Simulation summary

| Crystal | Space group | System | expt. | Functional | Result |
|---|---|---|---|---|---|
| HfTa2CN2 | P3m1 | - | - | PET-MAD-S 1.6 (machine-learned potential) | elastic stiffness constant C44 175.9 GPa; Poisson's ratio (Hill) 0.280; longitudinal wave velocity of the polycrystalline aggregate 5.279 km/s; polycrystalline transverse sound velocity 2.919 km/s; elastic-constant Debye temperature T_D 432.4 K |
| Ga₂AlSb₃ | I4̄m2, no. 119 | - | - | PET-OMAD-S (machine-learned potential) | elastic stiffness constant C44 36.02 GPa; Poisson's ratio (Hill) 0.263; empirically estimated Vickers hardness 4.121 GPa; longitudinal wave velocity of the polycrystalline aggregate 4.067 km/s; polycrystalline transverse sound velocity 2.308 km/s; elastic-constant Debye temperature T_D 249.5 K |
| ScGaAl2N4 | P4mm | - | - | PET-MAD-S 1.6 (machine-learned potential) | elastic stiffness constant C44 210.4 GPa; Poisson's ratio (Hill) 0.202; longitudinal wave velocity of the polycrystalline aggregate 9.623 km/s; polycrystalline transverse sound velocity 5.878 km/s; elastic-constant Debye temperature T_D 916.4 K |
| K | Im-3m | - | C44 1.9 GPa (bcc, 298 K), Poisson's ratio 0.35 (bcc, 298 K, annealed) | PBEsol | elastic stiffness constant C44 2.83 GPa; Poisson's ratio (Hill) 0.345 |
| CoCuAl₂ | Fm3̄m, no. 225 | - | - | PBE | elastic stiffness constant C44 110.5 GPa; Poisson's ratio (Hill) 0.313; longitudinal wave velocity of the polycrystalline aggregate 6.291 km/s; polycrystalline transverse sound velocity 3.280 km/s; elastic-constant Debye temperature T_D 472.0 K |
| wurtzite HgTe | P63mc | on the lattice of CdTe | unstrained HgTe (F-43m): Poisson's ratio 0.35 (290 K, Hill average from single-crystal stiffnesses), longitudinal speed of sound 2.76 km/s (298 K), Debye temperature 138 K | PBEsol | elastic stiffness constant C44 11.36 GPa; Poisson's ratio (Hill) 0.362; longitudinal wave velocity of the polycrystalline aggregate 2.790 km/s; polycrystalline transverse sound velocity 1.298 km/s; elastic-constant Debye temperature T_D 134.0 K |
| TiTaWAl₅ | P4/mmm, no. 123 | - | - | PET-OMAD-S (machine-learned potential) | elastic stiffness constant C44 87.36 GPa; Poisson's ratio (Hill) 0.272 |
| SrZn₂As₂ | P3̄m1, no. 164 | in the unit cell of SrZn₂Sb₂ | - | PBE | elastic stiffness constant C44 16.44 GPa; Poisson's ratio (Hill) 0.139; longitudinal wave velocity of the polycrystalline aggregate 3.214 km/s; polycrystalline transverse sound velocity 2.081 km/s; elastic-constant Debye temperature T_D 224.6 K |
| Nb2MoRu | P4/mmm | - | - | PET-MAD-S 1.6 (machine-learned potential) | elastic stiffness constant C44 60.74 GPa; Poisson's ratio (Hill) 0.303; longitudinal wave velocity of the polycrystalline aggregate 5.417 km/s; polycrystalline transverse sound velocity 2.881 km/s; elastic-constant Debye temperature T_D 377.7 K |
| MoP | P-6m2 | at 6 GPa | MoP (hexagonal WC-type, P-6m2) at ambient pressure: Debye temperature 573 K (single crystal, calorimetric, specific heat) | PET-OMAD-S (machine-learned potential) | elastic stiffness constant C44 181.1 GPa; Poisson's ratio (Hill) 0.286; longitudinal wave velocity of the polycrystalline aggregate 7.309 km/s; polycrystalline transverse sound velocity 4.002 km/s; elastic-constant Debye temperature T_D 555.2 K |
| YCo₂Si₂ | I4/mmm, no. 139 | - | - | PET-OMAD-S (machine-learned potential) | elastic stiffness constant C44 112.9 GPa; Poisson's ratio (Hill) 0.227; longitudinal wave velocity of the polycrystalline aggregate 6.758 km/s; polycrystalline transverse sound velocity 4.018 km/s; elastic-constant Debye temperature T_D 547.1 K |
| TiTaNbC3 | I4mm | - | - | PET-OMat-S (machine-learned potential) | elastic stiffness constant C44 148.5 GPa; Poisson's ratio (Hill) 0.239; longitudinal wave velocity of the polycrystalline aggregate 7.589 km/s; polycrystalline transverse sound velocity 4.447 km/s; elastic-constant Debye temperature T_D 660.2 K |
| half-Heusler TiNiGe | - | - | - | rSCAN | elastic stiffness constant C44 104.2 GPa; Poisson's ratio (Hill) 0.255; longitudinal wave velocity of the polycrystalline aggregate 6.535 km/s; polycrystalline transverse sound velocity 3.746 km/s; elastic-constant Debye temperature T_D 505.5 K |
| rock-salt TaC | Fm3̄m, no. 225 | at 6 GPa | TaC (B1, Fm-3m) at ambient pressure: C44 190 GPa (single crystal, neutron data); TaC (Fm-3m) at ambient pressure: Debye temperature 573 K (from elastic constants, per gram-atom of alloy); TaC (face centered cubic, Fm-3m) at ambient pressure: Poisson's ratio 0.24 | PBEsol | elastic stiffness constant C44 186.5 GPa; Poisson's ratio (Hill) 0.236; longitudinal wave velocity of the polycrystalline aggregate 6.809 km/s; polycrystalline transverse sound velocity 4.004 km/s; elastic-constant Debye temperature T_D 598.6 K |
| rock-salt ScSb | Fm-3m | at 1.5 GPa | - | PBEsol | elastic stiffness constant C44 22.71 GPa; Poisson's ratio (Hill) 0.287; longitudinal wave velocity of the polycrystalline aggregate 4.741 km/s; polycrystalline transverse sound velocity 2.590 km/s; elastic-constant Debye temperature T_D 298.1 K |
| wurtzite ZnO | P6₃mc, no. 186 | - | C44 44.1 GPa (zincite, single crystal, 298 K), Poisson's ratio 0.358 (hexagonal, 293 K, polycrystal average from single-crystal data), longitudinal speed of sound 6350 m/s, or 6.35 km/s, transverse speed of sound 2.86 km/s (298 K), Debye temperature 416 K (wurtzite, calorimetric, low-temperature limit) | PET-OMAD-S (machine-learned potential) | elastic stiffness constant C44 33.56 GPa; Poisson's ratio (Hill) 0.377; longitudinal wave velocity of the polycrystalline aggregate 5.820 km/s; polycrystalline transverse sound velocity 2.591 km/s; elastic-constant Debye temperature T_D 382.2 K |
| RbO₂ | I4/mmm, no. 139 | - | - | PET-OMAD-S (machine-learned potential) | elastic stiffness constant C44 1.36 GPa; Poisson's ratio (Hill) 0.382 |
| ordered Cd₀.₅Zn₀.₅S | P4̄m2, no. 115 | - | - | PET-OMAD-S (machine-learned potential) | elastic stiffness constant C44 34.16 GPa; Poisson's ratio (Hill) 0.338; longitudinal wave velocity of the polycrystalline aggregate 4.659 km/s; polycrystalline transverse sound velocity 2.304 km/s; elastic-constant Debye temperature T_D 275.4 K |
| TiVMoC2 | R3m | - | - | PET-OMat-S (machine-learned potential) | elastic stiffness constant C44 91.00 GPa; Poisson's ratio (Hill) 0.278; longitudinal wave velocity of the polycrystalline aggregate 7.676 km/s; polycrystalline transverse sound velocity 4.254 km/s; elastic-constant Debye temperature T_D 630.2 K |
| Pt | Fm3̄m, no. 225 | - | C44 77 GPa (fcc), Poisson's ratio 0.38 (fcc, commercial purity), longitudinal speed of sound 3.96 km/s (polycrystal, 293 K), transverse speed of sound 1.67 km/s (298 K), Debye temperature 240 K (calorimetric, low-temperature limit) | PBEsol | elastic stiffness constant C44 80.26 GPa; Poisson's ratio (Hill) 0.392; longitudinal wave velocity of the polycrystalline aggregate 4.201 km/s; polycrystalline transverse sound velocity 1.771 km/s; elastic-constant Debye temperature T_D 241.7 K |
| B2 ScCd | - | - | - | r2SCAN | elastic stiffness constant C44 63.43 GPa; orientationally averaged unscreened plasma frequency 4.390 eV; product of resistivity and electron mean free path, averaged over directions 11.85 10⁻¹⁶ Ω m²; Poisson's ratio (Hill) 0.283; longitudinal wave velocity of the polycrystalline aggregate 4.537 km/s; polycrystalline transverse sound velocity 2.496 km/s |
| Ge₂C | I4₁/amd, no. 141 | - | - | PET-OMAD-S (machine-learned potential) | elastic stiffness constant C44 86.79 GPa; Poisson's ratio (Hill) 0.278; empirically estimated Vickers hardness 9.385 GPa |
| InSc₂N₃ | P3m1, no. 156 | - | - | PET-OMAD-S (machine-learned potential) | elastic stiffness constant C44 37.39 GPa; Poisson's ratio (Hill) 0.351; longitudinal wave velocity of the polycrystalline aggregate 6.533 km/s; polycrystalline transverse sound velocity 3.127 km/s; elastic-constant Debye temperature T_D 428.4 K |
| ordered Sn₀.₅Ge₀.₂₅Si₀.₂₅ | P4̄m2, no. 115 | - | - | PBEsol | elastic stiffness constant C44 41.24 GPa; Poisson's ratio (Hill) 0.253; empirically estimated Vickers hardness 4.999 GPa; longitudinal wave velocity of the polycrystalline aggregate 4.447 km/s; polycrystalline transverse sound velocity 2.557 km/s; elastic-constant Debye temperature T_D 279.4 K |
| CSi₇ | P4̄m2, no. 115 | - | - | PET-OMAD-S (machine-learned potential) | elastic stiffness constant C44 70.48 GPa; Poisson's ratio (Hill) 0.263; empirically estimated Vickers hardness 8.927 GPa; longitudinal wave velocity of the polycrystalline aggregate 8.554 km/s; polycrystalline transverse sound velocity 4.851 km/s; elastic-constant Debye temperature T_D 621.7 K |
| AlBNP | R3m, no. 160 | - | - | PET-OMAD-S (machine-learned potential) | elastic stiffness constant C44 69.84 GPa; Poisson's ratio (Hill) 0.247; longitudinal wave velocity of the polycrystalline aggregate 9.998 km/s; polycrystalline transverse sound velocity 5.797 km/s; elastic-constant Debye temperature T_D 850.9 K |
| Heusler TiCu2In | Fm-3m | - | - | PBEsol | elastic stiffness constant C44 92.84 GPa; Poisson's ratio (Hill) 0.332; longitudinal wave velocity of the polycrystalline aggregate 5.039 km/s; polycrystalline transverse sound velocity 2.530 km/s; elastic-constant Debye temperature T_D 346.0 K |
| Ti₂InB | P6₃/mmc, no. 194 | - | - | MACE-MPA-0 (machine-learned potential) | elastic stiffness constant C44 61.46 GPa; Poisson's ratio (Hill) 0.307; longitudinal wave velocity of the polycrystalline aggregate 5.898 km/s; polycrystalline transverse sound velocity 3.113 km/s; elastic-constant Debye temperature T_D 411.5 K |
| fcc Rh | - | - | C44 184 GPa (fcc, 300 K), Poisson's ratio 0.26 (fcc, 298 K, annealed), longitudinal speed of sound 6190 m/s (fcc, 293 K), transverse speed of sound 3.64 km/s, Debye temperature 480 K (fcc) | PBEsol | elastic stiffness constant C44 211.9 GPa; Poisson's ratio (Hill) 0.254; longitudinal wave velocity of the polycrystalline aggregate 6.484 km/s; polycrystalline transverse sound velocity 3.724 km/s; elastic-constant Debye temperature T_D 516.7 K |
| ordered ZnSe₀.₂₅Te₀.₇₅ | P4̄m2, no. 115 | - | - | PET-OMAD-S (machine-learned potential) | elastic stiffness constant C44 32.06 GPa; Poisson's ratio (Hill) 0.298; longitudinal wave velocity of the polycrystalline aggregate 3.820 km/s; polycrystalline transverse sound velocity 2.047 km/s; elastic-constant Debye temperature T_D 228.2 K |
| CaAl₂C₂ | P3̄m1, no. 164 | - | - | SevenNet-l3i5 (machine-learned potential) | elastic stiffness constant C44 74.72 GPa; Poisson's ratio (Hill) 0.197; longitudinal wave velocity of the polycrystalline aggregate 8.970 km/s; polycrystalline transverse sound velocity 5.508 km/s; elastic-constant Debye temperature T_D 765.1 K |
| ordered Cd₀.₅Hg₀.₅S | P3m1, no. 156 | - | - | PET-OMAD-S (machine-learned potential) | elastic stiffness constant C44 12.39 GPa; Poisson's ratio (Hill) 0.385; longitudinal wave velocity of the polycrystalline aggregate 3.554 km/s; polycrystalline transverse sound velocity 1.538 km/s; elastic-constant Debye temperature T_D 176.8 K |